Calculated properties

Calculations on a (001) thin film of PbS (approximately 12 Å thick) with rev-vdW-DF2 yield an electron affinity of 3.06 eV.
With PW91, we obtain for M'-type YTaO4 an energy of formation of -3.41 eV per atom. As measured, it has a formation enthalpy of -2067 kJ/mol, or -3.571 eV/atom (M' monoclinic, powder, 298 K, oxide melt solution calorimetry with literature oxide enthalpies).